Computed values

hexagonal PdCu3(0001) (P6_3/mmc, no. 194), 8.4 Å slab / HISS / workfunction 4.75 eV
TaNbAgS4, neutral V_Nb in a sheet, 28 atoms per supercell / DFT (r2SCAN) (remark: doubtful) / workfunction 6.19 eV
scandium bromide, O_Br in a sheet, 1-in-24 replacement / hybrid DFT (HSE06) / workfunction 7.97 eV
ScPd2Ga (P63/mmc), (10-10) surface, 3.7 Å film / hybrid DFT (HSE06) / workfunction 3.89 eV
rhombohedral TiHf2NbC4(11-20) (R3m, no. 160), 4.8 Å slab / hybrid DFT (HSE06) / workfunction 3.83 eV
D024 TiPt3(0001) (P6_3/mmc, no. 194), 4.5 Å slab / optB86b-vdW / workfunction 5.60 eV; vs experimental value: TiPt3 (Pm-3m): work function = 5.02 eV (single crystal, (111) face, ultraviolet photoelectron spectroscopy)
Si4C (I41/amd), (110) surface, 9.9 Å film / DFT-PBEsol / workfunction 4.48 eV
hexagonal BaLaAu4(11-20) (P6/mmm, no. 191), 9.5 Å slab / HISS / workfunction 3.34 eV
tetragonal Sc4AsS3(100) (I4/mmm, no. 139), 13.1 Å slab / DFT-PBEsol / workfunction 3.18 eV
tetragonal Nb2Ni(100) (I4/mcm, no. 140), 6.2 Å slab / DFT-PBEsol / workfunction 3.74 eV
orthorhombic V5Cu(010) (Cmmm, no. 65), 18.0 Å slab / vdW-DF-cx / workfunction 4.39 eV
Nb2NiGe2 (C2/m), (100) surface, 17.1 Å film / DFT (r2SCAN) / workfunction 4.25 eV
hexagonal Pd2Bi(10-10) (P-62m, no. 189), 20.0 Å slab / hybrid DFT (HSE06) / workfunction 4.41 eV
alpha2-trititanium aluminide(10-11), 6.7 Å slab / DFT-PBEsol / workfunction 4.00 eV
Y3PSe2, (10-10)-oriented film, parent-cubic {211} orientation, thickness of about 14 Å, with replacement of the outermost yttrium by scandium / DFT-PBEsol / workfunction 3.64 eV
trigonal ScHf2N3(10-10) (P-3m1, no. 164), 13.7 Å slab / DFT (r2SCAN) / workfunction 4.13 eV